DFT results

DFT (r2SCAN) run on KLaHf2O6 in I-42m (remark: doubtful) finished: nearest-neighbor distance averaged over all atoms = 2.180 Å, unit-cell parameter c = 8.308 Å, average distance from the Hf site to its 6 nearest neighbors = 2.074 Å
SevenNet-l3i5+D3(BJ) (machine-learned potential) run on α-quartz germanium(IV) oxide finished: minimum optical phonon frequency ω_min at the Γ point (imaginary modes negative) = 117.2 cm^-1
DFT-PBE run on orthorhombic strontium titanium trioxide (SrTiO₃) in Amm2, no. 38, at 1.5 GPa finished: mean atomic volume = 12 Å3/atom; vs observed: SrTiO3 (Pm-3m) at ambient pressure: volume = 11.85 Å³/atom (diffraction)
DFT-PBEsol run on monoclinic Ni₄B₃ in C2/c, no. 15, ε_biax = -1% in the (001) plane finished: DOS within ~0.4 eV of EF = 0.399 states/eV per atom
DFT-PBEsol run on orthorhombic PbMnBaSb in Imm2, no. 44 (remark: doubtful: it includes the strain energy of another functional's geometry) finished: formation enthalpy = -0.2 eV atom⁻¹
DFT-PBEsol run on FeAl in Pm-3m, +2% uniaxial strain along [001] (remark: without LO-TO splitting) finished: highest optical phonon frequency at Γ = 359 cm^-1
DFT-PBE run on MgMn4S6 in R-3, -1.2% biaxial strain in the (0001) plane finished: DOS within ~0.4 eV of EF = 0.561 states/eV per atom, spin polarization around the Fermi energy = -1.65 %, highest spin magnetic moment among all atomic sites = 3.160 μ_B
PET-OMat-S (machine-learned potential) run on trigonal Mo₂WTaN₄ in P3m1, no. 156, under uniaxial strain of -1% in the [0001] direction finished: mean atomic volume = 10 Å3/atom
rev-vdW-DF2 run on orthorhombic Sn₂AsBr in Pmn2₁, no. 31, ε_biax = -2% in the (010) plane finished: lattice parameter a = 4.097 Å, cell length b = 11.66 Å, unit-cell parameter c = 4.772 Å, density = 5.712 g/cm^3, nearest-neighbor distance averaged over all atoms = 2.777 Å, shortest center-to-vertex distance in the Br coordination polyhedron = 2.916 Å
DFT-PBE run on tetragonal Ru₂Pb₃O₇ in I4/mmm, no. 139 (remark: doubtful: it includes the strain energy of another functional's geometry) finished: formation enthalpy = -0.9 eV atom⁻¹
DFT-PBEsol run on monoclinic ordered Sn₀.₂₅Si₀.₇₅O₂ in P2/m, no. 10, under uniaxial strain of +1.5% in the [001] direction finished: mean atomic volume = 9 Å3/atom
DFT (LDA) run on tetragonal SnZnO₂ in P4mm, no. 99 finished: minimum optical phonon frequency ω_min at the Γ point (imaginary modes negative) = 153.8 cm^-1
DFT (r2SCAN) run on hexagonal ordered KCd₀.₅Zn₀.₅P in P-6m2, no. 187 finished: mean atomic volume = 26 Å3/atom
DFT-PBEsol run on cubic K2TeCl6 in Fm-3m (remark: without LO-TO splitting) finished: highest optical phonon frequency at Γ = 295 cm^-1; vs observed: K2TeCl6 (phase not stated): highest zone-centre phonon = 301 cm⁻¹ (Raman-active A1g Te-Cl stretch, IR and Raman)
hybrid DFT (HSE06) run on SnS, sheet finished: EA = 3.4 eV
SevenNet-0 (machine-learned potential) run on trigonal Al₂YLaO₆ in P-3m1, no. 164 finished: elastic stiffness c44 = 106.6 GPa
optB88-vdW run on ScGaN2 in R-3m finished: formation enthalpy = -1.2 eV atom⁻¹
DFT-PBE run on monoclinic Cd₈Ni₃Ir₃ in C2/m, no. 12, ε_biax = +0.8% in the (010) plane finished: mean atomic volume = 18 Å3/atom
MACE-MPA-0 (machine-learned potential) run on Ta4WC5 in R-3m, -1.5% biaxial strain in the (0001) plane finished: mean atomic volume = 11 Å3/atom
PET-OMat-S (machine-learned potential) run on triclinic nickel(II) metavanadate, under uniaxial strain of +1% in the [001] direction finished: strain energy Es = 0.488 meV atom⁻¹, uniaxial stress (tension positive) = 1.364 GPa
SevenNet-0 (machine-learned potential) run on monoclinic In₂GeSiO₇ in Cm, no. 8, ε_biax = +2% in the (001) plane finished: mean atomic volume = 13 Å3/atom
DFT (LDA) run on TiNbCo4 in F-43m finished: DOS within ~0.2 eV of EF = 1.599 states/eV per atom, highest spin magnetic moment among all atomic sites = 0.001 μ_B
DFT (r2SCAN) run on orthorhombic GaSBr in Pmmn, no. 59 finished: directional harmonic mean hole mass ⟨1/mh*⟩⁻¹ = 0.693 m0
DFT (r2SCAN) run on InGa2AlSb4 in Pmm2 finished: calculated band gap Eg = 0.5 eV
PBE0 run on MgZnO2 in Cm, at 3 GPa finished: calculated minimum direct band gap = 4.457 eV; vs observed: MgZnO2 (alloy, P63mc): band gap = 4.5 eV (film)
DFT (LDA) run on orthorhombic Cr₂NbSi₆ in C222, no. 21, biaxially strained by +2% in the (001) plane, cell otherwise fixed finished: DOS within ~0.2 eV of EF = 0.446 states/eV per atom
DFT-PBEsol run on monoclinic ordered Zr₁.₅Ti₀.₅N in Pm, no. 6, ε_biax = +2.4% in the (010) plane finished: DOS within ~0.4 eV of EF = 0.551 states/eV per atom, strain energy Es = 19.54 meV atom⁻¹, average in-plane normal stress (+ tensile, − compressive) = 8.515 GPa
rSCAN run on orthorhombic Zn₃CTe in Pmmm, no. 47 finished: calculated band gap Eg = 0.0 eV
DFT-PBE run on orthorhombic FeBa₂As₂ in Ibam, no. 72 finished: magnetization M = 0.0 μB per atom
DFT-PBEsol run on Au3Ag3Sn2 in Pmm2 finished: distance from silver to the furthest atom in its first coordination sphere = 3.080 Å
DFT (LDA) run on H₂FeO₂, ultrathin sheet finished: minimum optical phonon frequency ω_min at the Γ point (imaginary modes negative) = 252.0 cm^-1
PET-MAD-S 1.6 (machine-learned potential) run on ZrTiN2 in P4/mmm, +1.5% uniaxial strain along [001] finished: minimum optical phonon frequency ω_min at the Γ point (imaginary modes negative) = 189.4 cm^-1